DFT results

Crystal; Space group; System; Functional; Remark; Result; experimental value
ZrSnS4; -; sheet, +0.5% biaxial strain in its plane; GGA-PBEsol; -; "average nearest-neighbour interatomic distance 2.550 Å; thickness t measured between outermost atomic centres 2.909 Å; d_min(Zr–first shell) 2.547 Å; largest Zr–ligand distance in the first coordination shell 2.610 Å"; -
carbon (C); R-3m, no. 166; -; GFN1-xTB (tight binding); -; energy difference ΔE relative to the diamond-type (A4) structure 214.0 meV atom⁻¹; -
Li2Cl3; R-3c; -; WC; -; electronic density of states near the Fermi level (within about 0.2 eV) 1.113 states/eV per atom; -
In2SnV3O8; Cc, no. 9; -; PBE+U; -; magnetic moment per atom 0.00 μB per atom; -
KLiTa2O6; R3; -; MACE-MPA-0 (machine-learned potential); -; wavenumber of the lowest-lying optical phonon at the Brillouin zone centre (negative if imaginary) 48.45 cm-1; -
orthorhombic ZnSiN2; Pna21; -0.5% biaxial strain in the (001) plane; TPSS; -; direction-averaged hole mass mh (harmonic mean) 1.197 m₀; -
Li2CdSiO4; C2/m, no. 12; -2.4% biaxial strain in the (001) plane; GGA-PBEsol; -; "lattice constant a 9.440 Å; b 2.759 Å; c lattice constant 5.760 Å; ρ_calc 4.857 g/cm^3; average nearest-neighbour interatomic distance 1.889 Å; d_min(Si–first shell) 1.774 Å"; -
2H-WSSe; -; -; PBE+D3(BJ); -; E − E(P-6m2 ordering) -6.392 meV atom⁻¹; -
Sr2SbVO6; P4/mmm, no. 123; -; PET-OMat-S (machine-learned potential); without LO-TO splitting; maximum zone-center phonon frequency (no LO-TO splitting) 681 cm-1; -
Lu3In2N5; C2/m, no. 12; -; LDA; -; volume per atom 12.5 Å3/atom; -
ordered BaHf0.5Zr0.5O3; P4/mmm, no. 123; -; GGA-PBE; -; theoretical band-gap energy 3.38 eV; -
ZnNi3O4; R-3m, no. 166; +2% biaxial strain in the (0001) plane; PBE0; -; magnetic moment per atom 0.00 μB per atom; -
In2Ga; P-62m, no. 189; -; rev-vdW-DF2; -; volume per atom 24.9 Å3/atom; -
In2Ga3AlN6; Cm, no. 8; -1.5% biaxial strain in the (100) plane; GGA-PBEsol; doubtful; direction-averaged hole mass mh (harmonic mean) 0.320 m₀; -
fcc cobalt monohydride; -; -; GGA-PBE; -; magnetic moment per atom 0.59 μB per atom; -
ordered Sn0.3Ge0.3Si0.4; Imm2, no. 44; -1.5% biaxial strain in the (001) plane; GGA-PBE; -; "largest Ge–ligand distance in the first coordination shell 2.629 Å; (001) out-of-plane strain 1.293 %"; -
Ti3C2; P63/mmc, no. 194; at 8 GPa; GGA-PBE; doubtful; electronic density of states near the Fermi level (within about 0.2 eV) 0.291 states/eV per atom; -
Sc3AlN4; Pm; on the lattice of In3AlN4; r2SCAN+D3(BJ); doubtful; effective mass of electrons 1.45 m₀; -
Ga5AlAs6; C222; -; HSE06@PBE; -; theoretical min. direct gap 1.029 eV; -
LiMoP2O8; P21/c; -; r²SCAN; -; magnetic moment per atom 0.08 μB per atom; -
Ba2ScNbO6; P4/mmm, no. 123; -; r²SCAN; -; "ρ_calc 6.002 g/cm^3; average nearest-neighbour interatomic distance 2.173 Å; lattice constant a 4.116 Å; c lattice constant 8.305 Å; average Ba-site bond length (4 nearest neighbors) 2.812 Å"; -
Hf2ZrS6; C2/m, no. 12; -3% biaxial strain in the (001) plane; PBE0@PBE; -; theoretical band-gap energy 2.04 eV; -
Y2Fe5Ni5; Amm2, no. 38; -; GGA-PBE; -; "lattice constant a 8.030 Å; b 4.853 Å; c lattice constant 8.734 Å; ρ_calc 7.322 g/cm^3; average nearest-neighbour interatomic distance 2.505 Å; d_min(Y–first shell) 2.825 Å"; -
α-tin; -; -; MACE-MPA-0 (machine-learned potential); -; bulk modulus B0 36 GPa; bulk modulus = 42.6 GPa (α (diamond cubic))
ZrTa2IrSi4; Pm, no. 6; -; GGA-PBEsol; -; electronic density of states near the Fermi level (within about 0.2 eV) 0.490 states/eV per atom; -
TiNbC2; P4/mmm, no. 123; -; GGA-PBE; -; Debye temperature ΘD from the average sound velocity 852.4 K; -
cobalt fluoride (CoF2); P42/mnm, no. 136; -; SevenNet-l3i5 (machine-learned potential); -; bulk modulus B0 94 GPa; bulk modulus = 104 GPa (at room temperature, by x-ray diffraction under pressure)
CuSn3O4; P4mm, no. 99; +2% biaxial strain in the (001) plane; rev-vdW-DF2; -; "lattice constant a 3.921 Å; c lattice constant 8.850 Å; ρ_calc 5.902 g/cm^3; average nearest-neighbour interatomic distance 2.159 Å; d_min(O–first shell) 1.985 Å; largest O–ligand distance in the first coordination shell 2.280 Å"; -
SrPbTi2O6; P4/mmm, no. 123; +0.75% biaxial strain in the (001) plane; GGA-PBEsol; -; (001) out-of-plane strain -0.510 %; -
Ge2Pb3C3Sn2; R3m, no. 160; -; SevenNet-l3i5 (machine-learned potential); doubtful: it relaxed to a cell whose proportions differ from the given one's by over 8%; volume per atom 22.7 Å3/atom; -
HfZrNbN3; I4mm, no. 107; +3% biaxial strain in the (001) plane; GGA-PBEsol; -; volume per atom 11.8 Å3/atom; -
La8Te; P-62m, no. 189; -; GGA-PBEsol; -; "ρ_calc 6.762 g/cm^3; average nearest-neighbour interatomic distance 3.376 Å; lattice constant a 9.579 Å; c lattice constant 3.828 Å; average Te-site bond length (6 nearest neighbors) 3.225 Å"; -